Simulation summary

We ran GGA-PBE on Ta₂NbVO₁₀ in Amm2, orthorhombic (remark: doubtful) and found that its harmonic mean of the directional hole effective masses is 2.713 m_0.
We ran MACE-MPA-0 (machine-learned potential) on ScInAl₂S₆ in R3, rhombohedral and found that its bulk modulus B is 86 GPa.
When Ge₃HfO₈ in Immm, orthorhombic (ε_[010] = +1.5%, uniaxial) is calculated with GGA-PBEsol, the harmonic mean of the directional hole effective masses is 1.540 m_0, the strain energy is 2.165 meV atom⁻¹ and the σ (uniaxial, tension positive) is 4.848 GPa.
We ran RPBE on InAgOTe in P3m1, trigonal and found that its computed energy gap is 0.00 eV.
We ran BLYP on Cu₂CdWO₄ in I4mm, tetragonal (at 4 gigapascals) and found that its atomic volume is 15.7 Å³ per atom.
When ordered In₀.₅Al₀.₅P₀.₅As₀.₅ in R3m, rhombohedral ((10-10)-plane biaxial strain: +1%) is calculated with GGA-PBEsol, the atomic volume is 24.4 Å³ per atom.
We ran GGA-PBEsol on HfMoO₅ in C2, monoclinic (at 8 gigapascals) and found that its atomic volume is 11.4 Å³ per atom.
When MnP-type NiGe ((001) in-plane biaxial strain of +1.5%, no out-of-plane cell relaxation) is calculated with PET-OMAD-S (machine-learned potential), the strain energy is 6.234 meV atom⁻¹ and the mean biaxial stress (tension positive) is 4.887 GPa.
When rhombohedral LaAlO₃ is calculated with PBE+D3(BJ) (remark: without LO-TO splitting), the top zone-centre optical mode is 763 cm⁻¹.
When In₃Ag₅O₄ in Cmmm, orthorhombic is calculated with MACE-MPA-0 (machine-learned potential) (remark: doubtful: it relaxed to a cell whose proportions differ from the given one's by over 8%), the heat of formation is -0.57 eV per atom.
When Al₂NP in P3m1, trigonal is calculated with GGA-PBE, the frequency of the lowest Γ-point optical mode (negative values denote imaginary frequencies) is 149.8 cm⁻¹.
We ran PET-OMAD-S+D3(BJ) (machine-learned potential) on luzonite-type In₀.₂₅Ga₀.₇₅As ((001)-plane biaxial strain: +2.4%) and found that its strain energy is 7.066 meV atom⁻¹ and its mean biaxial stress (tension positive) is 1.976 GPa.
We ran PBE0 on ordered WS₁.₅Se₀.₅ in Cm, monoclinic ((100)-plane biaxial strain: -1%) (remark: doubtful: it includes the strain energy of another functional's geometry) and found that its strain energy is 4.361 meV atom⁻¹.
When MgInAlO4 in Imma (+2% uniaxial strain along [001]) is calculated with GGA-PBEsol, the lattice constant a is 5.887 Å, the cell length b is 6.079 Å, the c-axis lattice parameter is 8.787 Å, the density ρ is 4.860 g/cm^3, the mean nearest-neighbor separation is 1.984 Å and the shortest Al–X distance (X in the first shell) is 1.938 Å.
We ran rigid-ion Morse (force field) on rutile TiO₂ and found that its G_VRH is 131.7 GPa, its VRH Young's modulus is 331.0 GPa, its stiffness matrix element C11 is 348.0 GPa, its stiffness matrix element C12 is 160.4 GPa, its stiffness matrix element C13 is 144.8 GPa and its stiffness matrix element C33 is 456.6 GPa. Experiment gives it a shear modulus of 111.5 GPa (rutile, polycrystal, 298 K), a Young's modulus of 283 GPa (rutile, ceramic), a C11 of 267.4 GPa (rutile, single crystal), a C12 of 177 GPa (rutile, 298 K), a C13 of 149.57 GPa (rutile, single crystal, 298 K) and a C33 of 480 GPa.
When MgGaScO₄ in Imma, orthorhombic (fixed MgGaAlO₄ cell) is calculated with LDA, the harmonic mean of the directional hole effective masses is 1.108 m_0.
When Au₂VCS in P-6m2, hexagonal (fixed Tl₂VCS cell) is calculated with LDA, the DOS within ~0.2 eV of E_F is 0.869 states/eV per atom.
When a sheet of GeSe (under an in-plane biaxial strain of +2%) is calculated with GGA-PBEsol, the strain energy is 5.875 meV atom⁻¹ and the average in-plane stress (tensile positive) is 1.245 N/m.
When ordered GaTe₀.₅Se₀.₅ in P-3m1, trigonal ((0001)-plane biaxial strain: -2%) is calculated with MACE-MPA-0+D3(BJ) (machine-learned potential), the atomic volume is 26.3 Å³ per atom.
We ran MACE-MPA-0 (machine-learned potential) on NbCrCN in P3m1, trigonal and found that its atomic volume is 9.8 Å³ per atom.
When La₂RuScO₆ in P4/mmm, tetragonal is calculated with HSEsol, the computed energy gap is 0.00 eV.
When YbMg₂Sb₂ in P-3m1, trigonal ((0001)-plane biaxial strain: +1.5%) is calculated with PET-OMat-S (machine-learned potential) (remark: doubtful: it relaxed to a cell whose proportions differ from the given one's by over 8%), the frequency of the lowest Γ-point optical mode (negative values denote imaginary frequencies) is 83.05 cm⁻¹.
When GaInNAs in P3m1 is calculated with PET-MAD-S 1.6 (machine-learned potential), the heat of formation is -0.22 eV per atom.
We ran LDA on CsSnI₂Br in P4/mmm, tetragonal and found that its lattice constant a is 6.072 Å, its c-axis lattice parameter is 5.640 Å, its density ρ is 4.674 g/cm^3, its mean nearest-neighbor separation is 3.171 Å, its shortest Br–X distance (X in the first shell) is 2.820 Å and its longest center-to-vertex distance in the Br coordination polyhedron is 2.820 Å.